Computed values

Within LDA, nitratine (nitrate of soda) (remark: doubtful) is found to have a hole mass (harmonic mean over directions) of 6.692 m_e.
AlGaP2 [R3m, No. 160] was studied in GLLB-SC, where its hole mass (harmonic mean over directions) equals 0.297 m_e.
Within PBE, Mg2KRbF6 [Fm-3m, No. 225] (remark: doubtful) is found to have a hole mass (harmonic mean over directions) of 2.659 m_e.
SnSiO4 [Cc, No. 9] was studied in PBE (remark: doubtful), where its hole mass (harmonic mean over directions) equals 4.591 m_e.
lead zirconate titanate 50/50 [P4/mmm, No. 123] was studied in PBEsol (remark: doubtful), where its hole mass (harmonic mean over directions) equals 0.454 m_e.
WHfO5 [Pmn2_1, No. 31] (external pressure of 16 GPa) was studied in PBE (remark: doubtful), where its hole mass (harmonic mean over directions) equals 1.392 m_e.
Within PBE, TaLaBa2O6 [R-3, No. 148] ([0001] axis strained uniaxially by -0.75%) (remark: doubtful) is found to have a hole mass (harmonic mean over directions) of 1.991 m_e.
Within LDA, ScAuO2 [R-3m, No. 166] is found to have a hole mass (harmonic mean over directions) of 0.305 m_e.
Within PBE+D3(BJ), titanium trisulphide [P2_1/m, No. 11] (under biaxial strain of +0.75% in the (001) plane) (remark: doubtful: the gap is so narrow that the bands may be inverted) is found to have a hole mass (harmonic mean over directions) of 0.716 m_e. In the lab, unstrained TiS3 (P21/m) shows a hole mass of 0.95 m_e (along b, nano-ARPES).
Within r²SCAN+D3(BJ)-ATM, NbBiC2 [P6_3mc, No. 186] (external pressure of 1 GPa) is found to have a hole mass (harmonic mean over directions) of 0.407 m_e.
Within PBEsol, AlInP2 [P-4m2, No. 115] is found to have a hole mass (harmonic mean over directions) of 0.252 m_e.
Sn2Mg5O7 [C2/m, No. 12] (lattice fixed to that of Mg5Zn2O7) was studied in optB86b-vdW, where its hole mass (harmonic mean over directions) equals 0.662 m_e.
Within PBE, gamma-trigermanium tetranitride (remark: doubtful) is found to have a hole mass (harmonic mean over directions) of 0.782 m_e.
TiSc2SrO6 [R3, No. 146] was studied in PBE (remark: doubtful), where its hole mass (harmonic mean over directions) equals 2.344 m_e.
CdCaF4 [P4/mmm, No. 123] (under biaxial strain of +1.6% in the (100) plane) was studied in PBEsol, where its hole mass (harmonic mean over directions) equals 1.957 m_e, its energy relative to the unstrained cell equals 2.371 meV/atom and its mean in-plane stress, positive in tension equals 2.159 GPa.
Zr2GeSiO8 [I-4, No. 82] (under biaxial strain of -2% in the (100) plane) was studied in PBE, where its hole mass (harmonic mean over directions) equals 1.394 m_e, its energy relative to the unstrained cell equals 9.652 meV/atom and its mean in-plane stress, positive in tension equals -7.294 GPa.
Hf2Al3C2N3 [Imm2, No. 44] was studied in r²SCAN (remark: doubtful), where its hole mass (harmonic mean over directions) equals 0.449 m_e.
WMoTe4 [P-3m1] (+1.5% biaxial strain in the (0001) plane) was studied in rev-vdW-DF2, where its hole mass (harmonic mean over directions) equals 1.376 m_e, its energy relative to the unstrained cell equals 5.121 meV/atom and its mean in-plane stress, positive in tension equals 2.172 GPa.
InScN2 [P4/mmm, No. 123] ([001] axis strained uniaxially by -0.75%) was studied in PBE (remark: doubtful), where its hole mass (harmonic mean over directions) equals 0.611 m_e.
Mn2La2O7 [Fd-3m, No. 227] was studied in LDA+U (remark: doubtful), where its hole mass (harmonic mean over directions) equals 1.936 m_e.
Li4Ag3InS4 [P-43m, No. 215] was studied in PBEsol, where its hole mass (harmonic mean over directions) equals 1.260 m_e.
Within LDA, Ge2In2O5 [P-3m1, No. 164] (remark: doubtful: the gap is so narrow that the bands may be inverted) is found to have a hole mass (harmonic mean over directions) of 1.115 m_e.
Within LDA, GeSiAs2O [Cc] (-3.6% biaxial strain in the (100) plane) is found to have a hole mass (harmonic mean over directions) of 0.413 m_e.
MoSSe [P-6m2, No. 187] ([11-20] axis strained uniaxially by +1%) was studied in LDA, where its hole mass (harmonic mean over directions) equals 0.786 m_e.